HSE predicts that Ga4Ir3Ru in Im-3m has a DOS within ~0.4 eV of E_F of 0.136 states/eV per atom.

MACE-MPA-0 (machine-learned potential) predicts that CrV4 in R-3m (+0.75% shear strain between [11-20] and [0001]) (remark: without LO-TO splitting) has a highest optical phonon frequency at Γ of 293 1/cm.

GGA-PBEsol gives rock-salt yttrium nitride in Fm-3m (-3% uniaxial strain along [001]) a volume of 14.0 Å³/atom. Experiment gives unstrained YN (Fm-3m) a volume of 14.50 Å³/atom (diffraction).

GGA-PBEsol gives Al3Bi2SbO6 in C2/m a D_calc of 7.428 g/cm3, a mean NN distance of 2.083 angstrom, a lattice parameter along the a axis of 5.290 angstrom, a cell parameter along the b axis of 9.160 angstrom, a unit cell dimension c of 6.841 angstrom and an interaxial angle β in the conventional cell of 104.9 degrees.